Calculated properties

HSE06 hybrid DFT predicts that V₂ScO₆ (C2/m, No. 12) has a maximum spin magnetic moment on a single atom of 0.549 μ_B.
PBEsol+SOC predicts that MnSrTeO₆ (P312, No. 149) has a maximum spin magnetic moment on a single atom of 2.655 μ_B and a largest orbital moment magnitude on any atom of 0.023 μ_B.
DFT-LDA predicts that C₁₄H₂₄N₂NiO₁₅P₄ (C2/c, No. 15) (-1% biaxial strain in the (001) plane) has a maximum spin magnetic moment on a single atom of 1.530 μ_B.
rev-vdW-DF2 predicts that FeS6F2 (P-1) (spins alternating (001) planes) has a maximum spin magnetic moment on a single atom of 3.501 μ_B and a ΔE relative to the FM-initialized calculation of -1.35 meV per Fe atom.
BLYP+U predicts that AmBr2 (P21/c) has a maximum spin magnetic moment on a single atom of 6.601 μ_B.
r2SCAN meta-GGA predicts that TaCrMg₂N₄ (P2/m, No. 10) (+1.5% uniaxial strain along [100]) has a maximum spin magnetic moment on a single atom of 2.743 μ_B, an E_strain of 2.844 meV atom⁻¹ and a uniaxial stress (tension positive) of 6.261 GPa.
HSE06 hybrid DFT predicts that CoSn₂N₂ (I4/mmm, No. 139) (remark: doubtful) has a maximum spin magnetic moment on a single atom of 2.039 μ_B.
GGA-PBEsol gives BaNiO2 (P3121) (on the lattice of BaZnO2) a maximum spin magnetic moment on a single atom of 1.423 μ_B.
HSE06 hybrid DFT predicts that V2MoSe6 (P-6m2) has a maximum spin magnetic moment on a single atom of 1.288 μ_B.
HSE06 hybrid DFT gives CoGeF4 (C2/c) (at 3 GPa) a maximum spin magnetic moment on a single atom of 2.713 μ_B.
HSE06 hybrid DFT gives AgMoCl₆ (R3̄, No. 148) (+2% uniaxial strain along [1-100]) a maximum spin magnetic moment on a single atom of 0.783 μ_B.
rSCAN gives ilmenite-type nickel titanate a maximum spin magnetic moment on a single atom of 1.614 μ_B. As measured, it has an ordered moment of 2.25 μB (powder, for Ni, neutron diffraction).
HLE17 predicts that MnPbZnMgO₆ (R3, No. 146) has a maximum spin magnetic moment on a single atom of 3.113 μ_B.
r2SCAN-L gives Cu₃BaO₄ (Cmmm, No. 65) (+2.25% uniaxial strain along [001]) (remark: doubtful) a maximum spin magnetic moment on a single atom of 0.475 μ_B.
GGA-PBEsol gives Ni₄Pd₃Pt (I4/mmm, No. 139) (remark: doubtful: the k-mesh, or the interpolation on it, may be too coarse) a maximum spin magnetic moment on a single atom of 0.750 μ_B.
rSCAN predicts that Cs2MnF6 (P-3m1) has a maximum spin magnetic moment on a single atom of 2.523 μ_B.